PBEsol gives awaruite (Ni₃Fe) (at 5 GPa) a lattice constant a of 3.462 Å, a density of 9.280 g/cm³, a mean distance to the nearest neighbour of 2.448 Å, a shortest distance from Ni to its first shell of neighbours of 2.448 Å, a longest distance from Ni to its first shell of neighbours of 2.448 Å and a change in volume of -2.096 %. Experiment gives Ni3Fe (ordered Cu3Au type, Pm-3m) at ambient pressure a = 3.552 Å.

PBEsol predicts that Cu2FeSnS4 (Fmm2) has a lattice constant a of 7.603 Å, a lattice constant b of 7.613 Å, a lattice constant c of 10.52 Å, a density of 4.692 g/cm³, a mean distance to the nearest neighbour of 2.279 Å and a shortest distance from Fe to its first shell of neighbours of 2.242 Å. Experimentally, Cu2FeSnS4 (stannite, I-42m) has a density of 4.4 g/cm³.

PBEsol gives ordered ZnS₀.₂Te₀.₈ (No. 160) (+2.4% biaxial strain in the (0001) plane) a lattice constant a of 4.302 Å, a lattice constant c of 50.59 Å, a density of 5.341 g/cm³, a mean distance to the nearest neighbour of 2.554 Å, a shortest distance from Te to its first shell of neighbours of 2.620 Å and a longest distance from Te to its first shell of neighbours of 2.638 Å.

PBE predicts that HfTiC (No. 160) has a lattice constant a of 3.199 Å, a lattice constant c of 15.06 Å, a density of 8.898 g/cm³, a mean distance to the nearest neighbour of 2.175 Å, a shortest distance from Hf to its first shell of neighbours of 2.271 Å and a longest distance from Hf to its first shell of neighbours of 2.271 Å.

r2SCAN gives YRe₂SiC (No. 63) (+1% uniaxial strain along [001]) a lattice constant a of 3.925 Å, a lattice constant b of 10.84 Å, a lattice constant c of 7.329 Å, a density of 10.68 g/cm³, a mean distance to the nearest neighbour of 2.206 Å and a shortest distance from Si to its first shell of neighbours of 2.477 Å.

PBEsol gives ordered CoNiAs₁.₅P₀.₅ (No. 25) a lattice constant a of 3.518 Å, a lattice constant b of 4.922 Å, a lattice constant c of 6.065 Å, a density of 7.764 g/cm³, a mean distance to the nearest neighbour of 2.327 Å and a shortest distance from Ni to its first shell of neighbours of 2.347 Å.

PBEsol gives ε-Ag₃Sn (No. 59) a lattice constant a of 4.787 Å, a lattice constant b of 5.925 Å, a lattice constant c of 5.123 Å, a density of 10.11 g/cm³, a mean distance to the nearest neighbour of 2.917 Å and a shortest distance from Ag to its first shell of neighbours of 2.909 Å. Experimentally, it has a = 4.78, b = 5.968, c = 5.184 Å (diffraction, on the paper's own axes) and a density of 9.93 g/cm³ (Cu3Ti type (oP8)).

PBEsol predicts that ScGaSi₂O₇ (No. 5) (at 5 GPa) has a lattice constant a of 6.287 Å, a lattice constant b of 8.195 Å, a lattice constant c of 4.610 Å, a density of 4.038 g/cm³, a mean distance to the nearest neighbour of 1.696 Å and a shortest distance from Ga to its first shell of neighbours of 1.950 Å.